Computed values

| Compound | Symmetry | Case | Functional | Result | expt. |
|---|---|---|---|---|---|
| GeSi2N4 | I-42d | - | SevenNet-0 (machine-learned potential) | ΔEf -0.73 eV/atom | - |
| BNbO4 | I4_1/amd | - | SevenNet-0 (machine-learned potential) | volume 9.2 Å3/atom | volume 8.81 Å³/atom (diffraction) |
| CoVTe4 | P-6m2 | - | r2SCAN+rVV10 | magnetic moment per atom 0.17 μB per atom | - |
| simple cubic Sb | - | at 0.5 GPa | WC+SOC | mean density of states in a window of roughly ±0.2 eV centred on EF 0.477 states/eV per atom; mean Fermi speed 15.55 10⁵ m/s | - |
| PdPt3SiGe3 | Pm | -1.5% biaxial strain in the (001) plane | MS2 | mean density of states in a window of roughly ±0.2 eV centred on EF 0.299 states/eV per atom | - |
| potassium copper titanium nitride KCuTiN2 | P-4m2 | - | LDA | volume 14.9 Å3/atom | - |
| barium zinc boride BaZn2B2 | I4/mmm | - | RPBE | mean density of states in a window of roughly ±0.2 eV centred on EF 0.416 states/eV per atom | - |
| strontium cobalt arsenide Sr4Co5As5 | Cmcm | - | PBE | magnetic moment per atom 0.11 μB per atom | - |
| Hf2SnSiO8 | I-4m2 | +3% biaxial strain in the (001) plane | LAK | CBM effective mass 0.56 m0 | - |
| ordered AlP0.25As0.75 | Amm2 | - | PET-OMAD-S (machine-learned potential) | volume 22.2 Å3/atom | - |
| WHfS4 | P3m1 | on the lattice of WHfSe4 | PBE | mean density of states in a window of roughly ±0.2 eV centred on EF 0.290 states/eV per atom | - |
| Ge3Ga2Te6 | R3m | - | rev-vdW-DF2 | a-axis length 4.112 Å; lattice constant c 61.41 Å; density 6.220 g/cc; nearest-neighbor distance averaged over all atoms 2.819 Å | - |
| ordered Ge0.25Si0.75 | C2/m | at 4 GPa | PET-OMat-S (machine-learned potential) | lowest ω_opt(Γ) (< 0 if imaginary) 85.30 cm^-1 | - |
| ScAlBN3 | P3m1 | on the lattice of GaAlBN3 | r2SCAN0 | theoretical direct band gap 5.295 eV | - |
| strontium niobium titanium oxide Sr2NbTiO6 | P4/mmm | at 3 GPa | PBEsol | volume 12.2 Å3/atom | - |
| Au2In3Sn intermetallic | R3m | +1% uniaxial strain along [1-100] | PBE+D3(BJ) | mean density of states in a window of roughly ±0.2 eV centred on EF 0.356 states/eV per atom | - |